Calculated properties

Q: What does PBEsol+U give for zincblende ZnS (F-43m)?
A: The calculated widest gap near the Fermi level is 2.549 eV and the calculated gap between filled and empty levels is 2.549 eV.
When it is measured, the band gap is 3.6 eV (sphalerite, at Γ).

Q: What does DFT-PBEsol give for substitutional bismuth on the tellurium site in ordered Mg0.25Cd0.75Te (P-43m) (1/16 substitution) (remark: doubtful: the moment doesn't fit the electron count, so bands are partly filled on this k-mesh)?
A: The calculated widest gap near the Fermi level is 0.748 eV and the calculated gap between filled and empty levels is 0.000 eV.

Q: What does DD-PBE0+SOC give for a neutral O interstitial in Lu2O2S (P-3m1) (30-atom cell)?
A: The calculated widest gap near the Fermi level is 4.126 eV and the calculated gap between filled and empty levels is 4.126 eV.
Experimentally, undoped Lu2O2S (P-3m1) has a band gap of 4.48 eV (powder, diffuse reflectance).

Task: estimate the B3LYP result for a neutral Se-on-Hg antisite in Cd2Hg2SeTe3 (Amm2) (32-atom cell).
Answer: calculated widest gap near the Fermi level 1.113 eV and calculated gap between filled and empty levels 1.113 eV